CeC2 (I4/mmm): theory against experiment

Lattice constant c: calculated: PBEsol 6.252 Å | experiment: 6.488 Å (diffraction); 6.48 Å (tetragonal)
Band gap: calculated: PBEsol 0.00 eV; LDA+U 0.00 eV; PBEsol+SOC 0.00 eV; mBEEF 0.00 eV; r²SCAN 0.00 eV; HISS 0.00 eV; HSE06 0.00 eV | experiment: 0 eV (CaC2 type, metallic, no gap)
Volume: calculated: mBEEF 14.88 Å³/atom; HISS 14.13 Å³/atom; PBEsol 14.31 Å³/atom; r²SCAN 14.9 Å³/atom; SevenNet-0 (machine-learned potential) 15 Å³/atom; HSE06 14.19 Å³/atom | experiment: 16.21 Å³/atom (diffraction)
Lattice constant a: calculated: PBEsol 3.706 Å | experiment: 3.878 Å (diffraction)
Density: calculated: PBEsol 6.348 g/cm³ | experiment: 5.47 g/cm³; 5.56 g/cm³ (X-ray density); 5.586 g/cm³ (CaC2 type)